{"formula": "C6H14O5", "sg": "C2", "case": "at 6 GPa", "xc": "rVV10", "computed minimum direct band gap [eV]": 6.042}
{"formula": "Ag2SiO3", "sg": "P212121", "case": "+1.5% biaxial strain in the (001) plane, other dimensions held", "xc": "DFT-r2SCAN", "computed minimum direct band gap [eV]": 1.009}
{"formula": "ordered In0.6Al0.4P", "sg": "R3m, No. 160", "xc": "DFT (LDA)", "computed minimum direct band gap [eV]": 1.140, "measured": "In0.6Al0.4P (alloy, P63mc): band gap 2.23 eV (nanostructure, 300 K, photoluminescence)"}
{"formula": "Ba2BrGaO3", "sg": "P4/nmm, No. 129", "case": "under 9 GPa", "xc": "DFT-HSE06", "computed minimum direct band gap [eV]": 3.911}
{"formula": "Cu3La3Sb4", "sg": "I-43d, No. 220", "xc": "DFT-HSE06", "computed minimum direct band gap [eV]": 0.574, "median of the energy distribution of optical transitions [eV]": 2.622}
{"formula": "scheelite-type yttrium orthovanadate", "sg": "I4_1/a, No. 88", "case": "-1.5% strain applied along the [001] axis", "xc": "DFT-HSE06", "computed minimum direct band gap [eV]": 4.476, "hole effective mass (harmonic mean over directions) [m0]": 2.336, "strain energy E_s [meV/atom]": 1.517, "uniaxial stress (tension positive) [GPa]": -2.594, "measured": "unstrained YVO4 (I41/amd): band gap 3.7 eV (phosphor host, Eu activated)"}
{"formula": "ordered Cs2AuAs0.5P0.5", "sg": "Amm2, No. 38", "xc": "TASK", "computed minimum direct band gap [eV]": 1.826}
{"formula": "Ba6SnO8", "sg": "Fm-3m", "xc": "r2SCANh", "computed minimum direct band gap [eV]": 2.612}
{"formula": "hydrogen bromide phase III", "case": "ε_biax = +2.4% in the (001) plane", "xc": "PBEsol+D3(BJ)", "computed minimum direct band gap [eV]": 4.823}
{"formula": "pseudowollastonite-type strontium metasilicate", "case": "ε = +2.4% along [010], all other strain components zero", "xc": "B3PW91", "computed minimum direct band gap [eV]": 6.727}
{"formula": "ordered Cs0.5K0.5Te0.5Se0.5", "sg": "P3m1, No. 156", "case": "fixed CsRbTeSe cell", "xc": "MS1", "computed minimum direct band gap [eV]": 1.499}
{"formula": "Al2Br3P3Si2", "case": "2D sheet", "xc": "evGW0@PBEsol", "computed minimum direct band gap [eV]": 4.305}
{"formula": "AsB3InP3", "sg": "Cm, No. 8", "case": "under 2 GPa", "xc": "DFT-r2SCAN", "remark": "doubtful: the gap is so narrow that the bands may be crossed or inverted", "computed minimum direct band gap [eV]": 0.403}
{"formula": "CH3Cl", "sg": "P2_1/c, No. 14", "xc": "HSE06+D3(BJ)", "computed minimum direct band gap [eV]": 6.880, "hole effective mass (harmonic mean over directions) [m0]": 2.883}
{"formula": "PtS4Sn", "sg": "P3m1, No. 156", "case": "ε_biax = -2% in the (0001) plane", "xc": "B3LYP", "computed minimum direct band gap [eV]": 2.771}
{"formula": "GeSSb4Te6", "sg": "P-3m1, No. 164", "xc": "r2SCAN+rVV10", "computed minimum direct band gap [eV]": 0.344}
{"formula": "carbon dioxide", "sg": "Pbcn, No. 60", "case": "under 4 GPa", "xc": "DFT (LDA)", "computed minimum direct band gap [eV]": 6.676}
{"formula": "ordered In0.2Al0.8P0.8Sb0.2", "sg": "R3m, No. 160", "case": "ε_biax = +3% in the (0001) plane", "xc": "DFT-r2SCAN", "computed minimum direct band gap [eV]": 0.989}
{"formula": "ordered Ge0.5Si0.5O2", "sg": "Cmmm, No. 65", "xc": "HSE12s", "computed minimum direct band gap [eV]": 5.815}
{"formula": "ZrSiO4", "sg": "I41/amd", "case": "+1% biaxial strain in the (110) plane", "xc": "HSEsol", "computed minimum direct band gap [eV]": 6.697}
{"formula": "C17H22B10", "sg": "P-1", "xc": "PBE0", "computed minimum direct band gap [eV]": 3.557}
{"formula": "orthorhombic magnesium silicon nitride", "sg": "Pna2_1, No. 33", "case": "+1.6% strain applied along the [001] axis", "xc": "DFT-HSE06", "computed minimum direct band gap [eV]": 5.904, "hole effective mass (harmonic mean over directions) [m0]": 1.363, "strain energy E_s [meV/atom]": 2.544, "uniaxial stress (tension positive) [GPa]": 4.914, "measured": "MgSiN2 (Pna21): smallest direct gap 6.35 eV (film, optical transmittance)"}
{"formula": "Cl3KNa2", "sg": "P-3m1, No. 164", "xc": "AK13", "computed minimum direct band gap [eV]": 9.964}
{"formula": "O6Ta3Zr", "sg": "R-3, No. 148", "xc": "evGW0@r2SCAN", "computed minimum direct band gap [eV]": 2.461}
{"formula": "Mg4ZnHgAs4", "sg": "P3m1", "xc": "DFT-r2SCAN", "computed minimum direct band gap [eV]": 0.539}
{"formula": "KCNSe", "sg": "Pbcm", "xc": "HSE06@PBE", "computed minimum direct band gap [eV]": 4.740}
{"formula": "CdZn2SeTe2", "sg": "P3m1", "case": "+1.5% uniaxial strain along [11-20], other dimensions held", "xc": "TPSSh", "computed minimum direct band gap [eV]": 0.877}
{"formula": "ferroelectric lithium niobate", "case": "+2.25% [0001]/[11-20] shear strain", "xc": "DFT (LDA)", "computed minimum direct band gap [eV]": 3.515, "measured": "unstrained LiNbO3 (R3c): smallest direct gap 3.8 eV (single crystal, optical absorption)"}
{"formula": "KYbBr3", "sg": "Pm-3m", "xc": "ωB97X", "remark": "4f levels left out", "computed minimum direct band gap [eV]": 9.638}
{"formula": "La8As4Sb3P", "sg": "I4/mmm", "case": "+3% uniaxial strain along [001]", "xc": "PBE0", "computed minimum direct band gap [eV]": 0.426}
{"formula": "Ga5P3As2", "sg": "C2", "case": "+1.12% shear strain between [010] and [001]", "xc": "M05-2X", "computed minimum direct band gap [eV]": 4.526, "measured": "GaP0.6As0.4 (alloy, F-43m): smallest direct gap 2.16 eV (polycrystal, 1e+17 carriers per cm³, 300 K, electroreflectance)"}
{"formula": "As3N5", "sg": "C2/c, No. 15", "case": "under 20 GPa", "xc": "vdW-DF3-opt1", "computed minimum direct band gap [eV]": 1.344}